Formula  Space group  Functional  Result  experimental value
delafossite CuGaO2  R-3m  LDA  bulk elastic modulus 195 GPa  bulk modulus 202 GPa (delafossite, powder)
NbSiC2  #156  PBEsol  wavenumber of the lowest-lying optical phonon at the Brillouin zone centre (negative if imaginary) 51.51 cm⁻¹  -
rock-salt scandium monoarsenide  -  PW91  V/N 20.7 Å3/atom  volume 20.39 Å³/atom (diffraction)
rock-salt titanium(IV) carbide  -  AM05  electronic density of states near the Fermi level (within about 0.2 eV) 0.152 states/eV per atom; Fermi velocity averaged over the Fermi surface 5.548 10⁵ m/s; free-carrier plasma energy averaged over all directions 3.594 eV; ρ_0λ averaged over transport directions 23.54 10⁻¹⁶ Ω m²  -